Simulation summary

tetragonal SrC2 in I4/mmm; AM05; average volume per atom 18.8 Å^3/atom; vs measured: volume = 19.09 Å³/atom (diffraction)
Cd4ZnSeS4 in #8, -1.2% uniaxial strain along [010]; SevenNet-l3i5 (machine-learned potential); strain energy 0.533 meV atom⁻¹; uniaxial stress (tension positive) -0.556 GPa
h-BN, -1.5% biaxial strain in the (0001) plane; GW (G0W0 from PBE); calculated Eg 5.25 eV; vs measured: unstrained BN (hexagonal, P63/mmc): band gap = 6.4 eV (approximate)
HfMoSe4 in P-3m1, +1.5% biaxial strain in the (0001) plane; PBE+D3(BJ); calculated Eg 0.00 eV